crystal, space group, case, experimental value, functional, remark, result
Mg2AsCl, R3m, "(11-20) slab, 10.9 Å thick", -, RPBE, -, electron affinity 3.62 eV
NbRuAl2, I-4m2, "Cu-for-Ru substitution (Cu_Ru), 1 out of 8", -, PET-OMat-S (machine-learned potential), -, substitution energy 0.87 eV
ordered PtSSe0.5Te0.5, P3m1, "freestanding sheet, thickness of 2 layers", -, LDA, -, calculated band gap 0.00 eV
GeTiO3, -, freestanding sheet, -, HSE03, -, electron affinity 3.71 eV
ordered Zn2Ge0.5Si0.5O4, I-4, -, -, HSE06@PBE, -, calculated widest gap near the Fermi level 4.275 eV; calculated gap between filled and empty levels 4.275 eV
scheelite-type PbWO4, I41/a, "(001) slab, 8.9 Å thick", -, WC, -, surface energy 0.36 J/m2
GaScAl2O6, R3, -, -, PBEsol, -, hole mass (harmonic mean over directions) 1.624 m_e; energy of mixing from GaAl3O6 and GaSc3O6 in the R3 structure 33.85 meV/atom
CuAlCr4S8, F-43m, "neutral S-site vacancy (V_S) (next to 3 Cr and 1 Cu), 28 atoms per supercell", -, vdW-DF, "doubtful: the moment doesn't fit the electron count, so bands are partly filled on this k-mesh", net spin moment of the cell 25.58 μB; largest spin moment on one atom 3.330 μB
Heusler TiRu2Al, Fm-3m, "Hf-for-Ti substitution (Hf_Ti), 1 out of 8", -, vdW-DF-cx, doubtful, density of states within about 0.4 eV of the Fermi level 0.729 states/eV per atom
ordered Zr0.5Ti0.5Si, Pmn21, -, -, PBEsol, -, density of states within about 0.2 eV of the Fermi level 0.308 states/eV per atom
Zr3Cu4Si2, P31m, "In substituting for Si, 1 in 6", -, SevenNet-0 (machine-learned potential), -, substitution energy 2.03 eV
InGaO3, R3c, -, -, PBE, -, lattice constant a 5.330 Å; lattice constant c 14.04 Å
B2 RuAl, Pm-3m, "neutral N interstitial, 32-atom cell", -, PBE, -, largest shift of a host atom 0.338 Å
InGa3AlAs5, Imm2, "(010) surface, 4.1 Å film", -, PBEsol, -, surface energy 0.56 J/m2
Si2As2O, Cmc21, -, -, MACE-MPA-0 (machine-learned potential), -, volume 21.2 Å³/atom
Ti2Ag, I4/mmm, -, "formation enthalpy = -6.901 kJ/mol (powder, direct synthesis calorimetry)", PET-OMAD-S (machine-learned potential), -, energy of formation -0.08 eV/atom
ordered Cd0.5Zn0.5Te, Pmm2, "Cl-for-Te substitution (Cl_Te) (site 4 of 6), 8.33% Cl substitution", -, PBE+D3(BJ), -, calculated widest gap near the Fermi level 0.686 eV; calculated gap between filled and empty levels 0.000 eV
BiSbS3, C2/m, "freestanding sheet, thickness of 2 layers", -, LDA, -, cleavage energy 0.26 J/m2
ordered GaTe0.5Se0.5, P3m1, "Bi-for-Te substitution (Bi_Te) (site 2 of 2), 1 out of 8", -, PBE+D3(BJ), -, calculated gap between filled and empty levels 0.000 eV
MgO, P42/mnm, -, MgO (Fm-3m): volume = 9.33 Å³/atom (diffraction), rigid-ion Morse (force field), -, volume 12.6 Å³/atom
BiInSe3, R3m, "freestanding sheet, 1-layer", -, PBEsol+D3(BJ), doubtful, electron affinity 5.04 eV
ordered Mg0.5Hg0.25Zn0.25Te, R3m, "(11-20) slab, 6.9 Å thick", -, RPBE, -, electron affinity 3.35 eV
cotunnite-type ThO2, -, "neutral Li interstitial (Li_i), 24 atoms per supercell", -, r²SCAN, -, largest shift of a host atom 0.294 Å
NiO, R-3m, "Fe-for-Ni substitution (Fe_Ni), 1 out of 14", -, PBE, -, lattice constant a 2.973 Å; lattice constant c 7.263 Å; mean distance from the doped site to its 6 nearest neighbours 2.108 Å; change in volume per atom 0.686 %